Calculated properties

## AgNiP (space group #187)
r2SCAN results
atomic volume: 14.9 Å^3/atom

## I5In4Tl (space group #71)
PBEsol results
cell length a: 4.822 Å
b lattice parameter: 6.821 Å
unit cell dimension c: 24.12 Å
density: 5.435 g/cm^3
average nearest-neighbor distance: 3.403 Å
I–neighbour distance averaged over the 6 closest atoms: 3.410 Å

## Al3CoIr2Ti3 (space group #189)
PBEsol results
enthalpy of formation: -0.76 eV per atom

## AuRhZr (space group #107)
SevenNet-0 (machine-learned potential) results
C44: 33.41 GPa
Poisson's ratio (Voigt–Reuss–Hill average): 0.437

## Sn3NO4F3 (space group R3)
SevenNet-l3i5 (machine-learned potential) results
enthalpy of formation: -1.35 eV per atom

## OsSeTe (space group #31), at the lattice parameters of FeTeSe
r²SCAN50 results
calculated band gap: 3.35 eV

## Ba3Lu4O9 (space group R3)
mBEEF results
atomic volume: 16.3 Å^3/atom
experiment: volume 16.24 Å³/atom (diffraction)

## FePdPtTa (space group #119), biaxial ε∥ = -1%, (001) plane
r2SCAN results
magnetic moment: 0.53 μB/atom

## HgTe (space group F-43m), +1% uniaxial strain along [111]
r2SCAN results
cell length a: 6.583 Å
density: 7.642 g/cm^3
average nearest-neighbor distance: 2.850 Å
distance from mercury to the closest atom in its first coordination shell: 2.850 Å
longest Hg bond length in the first coordination shell: 2.854 Å
mean transverse normal strain: -0.287 %
experiment: unstrained HgTe (F-43m): density 8.079 g/cm³ (single crystal, 290 K); unstrained HgTe (zincblende, F-43m): a = 6.43 Å (298 K)

## CuV (space group #123)
HSE06 results
remark: doubtful
density of states within about 0.2 eV of the Fermi energy: 0.716 states/eV per atom

## ordered Cd0.75Zn0.25O (space group #6), +1.8% [001]/[010] shear strain
HSE06 results
calculated band gap: 1.07 eV
experiment: unstrained Cd0.75Zn0.25O (alloy, Fm-3m): optical gap 2.8 eV

## Al2SSi (space group #122), [100] axis strained uniaxially by +1%
r2SCAN results
calculated direct band gap: 1.780 eV

## FeMn2Ni9 (space group #164)
PBEsol results
transverse sound velocity vt of the polycrystalline aggregate: 3.496 km s⁻¹
Debye temperature from elastic wave velocities: 525.5 K

## CsBiTe2 (space group R-3m)
PBEsol results
me*: 0.14 m₀

## AlPd2Y (space group #194), P = 12 GPa
PBEsol results
atomic volume: 16.8 Å^3/atom

## As2GeMgO8 (space group #12)
r²SCAN+rVV10 results
enthalpy of formation: -1.78 eV per atom